monoclinic TiSi2O6 (C2), -2.4% biaxial strain parallel to (001) | PBEsol | lattice constant a: 9.181 Å | lattice constant b: 4.825 Å | lattice constant c: 5.681 Å | density: 2.640 g/cm³ | mean distance to the nearest neighbour: 1.653 Å | shortest distance from Ti to its first shell of neighbours: 1.806 Å
orthorhombic Ti3HfO8 (Cmmm), -0.75% biaxial strain parallel to (010) | PBEsol | lattice constant a: 6.502 Å | lattice constant b: 6.608 Å | lattice constant c: 5.981 Å | density: 5.817 g/cm³ | mean distance to the nearest neighbour: 1.950 Å | shortest distance from O to its first shell of neighbours: 1.924 Å
AlV3O6 (R3), -1.2% uniaxial strain along [0001] | PBE | lattice constant a: 4.989 Å | lattice constant c: 13.64 Å | density: 4.671 g/cm³ | mean distance to the nearest neighbour: 1.937 Å | shortest distance from Al to its first shell of neighbours: 1.871 Å | longest distance from Al to its first shell of neighbours: 1.999 Å
tetragonal Sn3Zn2HgP6 (P-4m2), -1.5% biaxial strain parallel to (001) | PBE | lattice constant a: 4.024 Å | lattice constant c: 17.66 Å | density: 5.069 g/cm³ | mean distance to the nearest neighbour: 2.467 Å | shortest distance from Sn to its first shell of neighbours: 2.538 Å | longest distance from Sn to its first shell of neighbours: 2.547 Å
tetragonal CuSr2O2Br2 (I4/mmm), +0.75% [001] uniaxial strain | r2SCAN+D3(BJ) | lattice constant a: 3.970 Å | lattice constant c: 17.39 Å | density: 5.220 g/cm³ | mean distance to the nearest neighbour: 2.474 Å | shortest distance from Br to its first shell of neighbours: 3.083 Å | longest distance from Br to its first shell of neighbours: 3.139 Å [lab value: unstrained CuSr2O2Br2 (I4/mmm): a = 3.991, c = 17.136 Å (single crystal, single-crystal X-ray diffraction)]
monoclinic VHf2S6 (C2/m), +2.4% biaxial strain parallel to (010) | PBE+D3(BJ) | lattice constant a: 13.21 Å | lattice constant b: 3.460 Å | lattice constant c: 8.457 Å | density: 5.348 g/cm³ | mean distance to the nearest neighbour: 2.458 Å | shortest distance from V to its first shell of neighbours: 2.406 Å
HfVAlC (P-3m1), P-3m1 order with 0% unlike pairs | PBE | lattice constant a: 3.134 Å | lattice constant c: 13.65 Å | density: 7.675 g/cm³ | mean distance to the nearest neighbour: 2.311 Å
monoclinic W2Nb2Se7Te (Cm), -3% biaxial strain parallel to (100) | PBE+D3(BJ) | lattice constant a: 26.44 Å | lattice constant b: 3.281 Å | lattice constant c: 5.678 Å | density: 8.523 g/cm³ | mean distance to the nearest neighbour: 2.555 Å | shortest distance from Te to its first shell of neighbours: 2.729 Å